DFT results

PBE run on Fe2CoAl (space group P4/mmm) finished: density of states within about 0.2 eV of the Fermi level = 0.925 states/eV per atom, mean Fermi velocity = 2.482 10⁵ m/s, spin polarisation near the Fermi level = -59.90 %, largest spin moment on one atom = 2.095 μB
LDA run on ZrIr4Ag (space group F-43m) finished: computed band gap = 0.00 eV
r2SCAN+D3(BJ)-ATM run on InSc4N5 (space group I4/m) finished: mean electron mass = 0.53 m_e
PBEsol run on Fe5Ni2 (space group C2/m) finished: volume = 10.9 Å³/atom
rev-vdW-DF2 run on AgInClBr (space group Amm2) (remark: doubtful) finished: hole mass (harmonic mean over directions) = 0.759 m_e
PBEsol run on Ni2AuAg (space group P2/m) finished: net moment = 0.19 μB/atom
MACE-MPA-0 (machine-learned potential) run on Ba2ZrTiO6 (space group P4/mmm), shear strain of +0.75% between the [001] and [100] directions finished: energy relative to the unstrained cell = 0.227 meV/atom, shear stress = 0.680 GPa
PBEsol run on vacancy-ordered double perovskite Cs2SnCl6 (space group Fm-3m), (001)-plane biaxial strain: -2% finished: computed band gap = 2.46 eV; vs lab value: unstrained Cs2SnCl6 (Fm-3m): optical gap 4.89 eV (powder, diffuse reflectance)
MACE-MPA-0 (machine-learned potential) run on LiAgSn2 (space group P-3m1) finished: volume = 23.6 Å³/atom
PET-MAD-S 1.6 (machine-learned potential) run on Pb2SeTe (space group R-3m) finished: volume = 32.4 Å³/atom
r²SCAN run on SrPbZr2S6 (space group Pmm2) finished: volume = 26.0 Å³/atom
GW (G₀W₀@PBEsol) run on ScGaAl2N4 (space group P3m1), (0001)-plane biaxial strain: -0.75% finished: computed band gap = 4.44 eV
PBEsol run on Li2TaNbO6 (space group R-3), ε_[1-100] = +1.5%, uniaxial finished: computed smallest direct gap = 2.794 eV
PBEsol run on MgCuO2 (space group P-6m2) finished: density of states within about 0.2 eV of the Fermi level = 0.451 states/eV per atom, mean Fermi velocity = 2.946 10⁵ m/s
PBEsol run on BaSrZrSnO6 (space group F-43m), +0.8% biaxial strain in the (001) plane finished: volume = 14.1 Å³/atom
PET-MAD-S 1.6 (machine-learned potential) run on Zn5S4Te (space group R-3m) finished: volume = 17.5 Å³/atom
PBE run on chalcopyrite AgAlSe2 (space group I-42d), (100)-plane biaxial strain: -1.5% (remark: without LO-TO splitting) finished: top optical phonon = 349 cm-1
SevenNet-0 (machine-learned potential) run on Ti2NbVO8 (space group Pmmm) (remark: without LO-TO splitting) finished: top optical phonon = 693 cm-1
PBEsol run on BaPbHf2O6 (space group Pmm2), ε_[001] = +2.4%, uniaxial (remark: without LO-TO splitting) finished: top optical phonon = 748 cm-1
SevenNet-0+D3(BJ) (machine-learned potential) run on InP, ε_[110] = -1%, uniaxial finished: energy relative to the unstrained cell = 0.603 meV/atom, uniaxial stress, positive in tension = -0.756 GPa
r²SCAN run on YLuSi2O7 (space group C2), ε_[001] = +1.6%, uniaxial finished: volume = 12.9 Å³/atom
PBEsol run on CaB6 (space group Pm-3m) finished: volume = 10.1 Å³/atom; vs lab value: volume 10.21 Å³/atom (diffraction)
PBEsol run on HfW2CN2 (space group P3m1) finished: density of states within about 0.2 eV of the Fermi level = 0.433 states/eV per atom
PBEsol run on KBiZr2O6 (space group P4/mmm) finished: energy of formation = -2.63 eV/atom